Simulation summary

GGA-PBE run on TaVO5 (P21/m) finished: volume = 13.2 Å³/atom; vs measured: TaVO5 (Pnma): volume 16.19 Å³/atom (diffraction)
DFT-LDA run on (001) PbI2 surface (P42/mnm), 7.1 Å thick (remark: doubtful: it includes the strain energy of another functional's geometry) finished: surface energy = 0.28 J/m2
PET-OMAD-S (machine-learned potential) run on ordered Ge0.5Si1.5C3 (Cm) finished: bulk modulus = 180 GPa
GGA-PBEsol run on (10-10) Nb2CN surface (P-3m1), 10.4 Å thick finished: surface energy = 2.66 J/m2
r²SCAN run on IrCuAl4 (R-3m), neutral point defect V_Cu, periodic cell with 24 atoms finished: mean outward shift of the defect site's first shell of neighbours = 0.032 Å, largest shift of a host atom = 0.050 Å
revPBE+D3(BJ) run on CaGaGeH (P3m1) finished: volume = 16.8 Å³/atom; vs measured: volume 17.90 Å³/atom (diffraction)
r²SCAN run on YNi4B (P6/mmm), point defect Sc_Y (18-fold site), Sc doping level: 25% finished: density of states within about 0.4 eV of the Fermi level = 0.535 states/eV per atom
PET-OMAD-S (machine-learned potential) run on ordered BaI0.25Cl1.75 (Pm) finished: formation energy = -2.52 eV/atom
GGA-PBEsol run on RuAl, (110) film, approximately 8 Å thick finished: calculated band gap = 0.00 eV
PBE+D3(BJ) run on ordered In0.5Ga0.5Se (R3m) finished: hole mass (harmonic mean over directions) = 0.119 m_e, shear modulus (Hill average) = 16.96 GPa, Young's modulus (Hill average) = 42.58 GPa, elastic constant C11 = 75.91 GPa, elastic constant C12 = 21.76 GPa
r²SCAN run on (100) ZrSi2-type HfSi2 surface, 7.3 Å thick finished: calculated band gap = 0.00 eV; vs measured: bulk HfSi2 (Cmcm): band gap 0 eV (metallic, no gap)
GGA-PBEsol run on ordered Si1.5Sn0.5C (P1) finished: density of states within about 0.4 eV of the Fermi level = 0.122 states/eV per atom, shear modulus (Hill average) = 75.46 GPa, Young's modulus (Hill average) = 189.1 GPa
WC run on (100) CsAgF3 surface (I4/mcm), 12.6 Å thick finished: work function = 6.31 eV
GGA-PBEsol run on (11-20) MnTiAsSb surface (P3m1), 7.5 Å thick finished: work function = 4.42 eV
GGA-PBEsol run on (11-20) CoAl surface (R-3m), 4.1 Å thick finished: net magnetic moment = 0.49 μB/atom
SevenNet-l3i5 (machine-learned potential) run on GeSi3O8 (C2), Ga substituting for Si (site 2 of 2), 1 in 6 finished: substitution energy = 5.36 eV
PET-OMAD-S (machine-learned potential) run on β-Si3N4 (P63/m), (0001) surface, 7.3 Å film finished: surface energy = 2.83 J/m2; vs measured: Si3N4 (phase not stated): mean surface energy 1.8 J/m² (clean powder)
r²SCAN run on In2GaSbAs2 (P3m1), neutral As interstitial, 36-atom cell, from the pure elements finished: formation energy = 2.57 eV
PBE+D3(BJ) run on In8Te2Se5S (Pm), sheet, 2-layer-thick film finished: mean distance to the nearest neighbour = 2.665 Å, height between the outermost atoms = 14.23 Å, mean spacing of the layers = 8.435 Å
r2SCAN+rVV10 run on VTaO4 (I-4m2) finished: density of states within about 0.2 eV of the Fermi level = 0.162 states/eV per atom, spin polarisation near the Fermi level = 91.01 %, largest spin moment on one atom = 1.861 μB
GGA-PBEsol run on In3GaP2As2 (Amm2), neutral point defect As_In (site 1 of 2), periodic cell with 32 atoms finished: mean outward shift of the defect site's first shell of neighbours = -0.027 Å, largest shift of a host atom = 0.106 Å
GGA-PBEsol run on (001) IrGe surface (Pnma), 12.5 Å thick finished: surface energy = 1.72 J/m2
GGA-PBE run on (110) Fe3NiB2 surface (Fmm2), 3.5 Å thick (remark: doubtful: it includes the strain energy of another functional's geometry) finished: surface energy = 2.56 J/m2
PBE+D3(BJ) run on ZrNbMo2S8 (P3m1) finished: lattice constant a = 3.280 Å, lattice constant c = 23.96 Å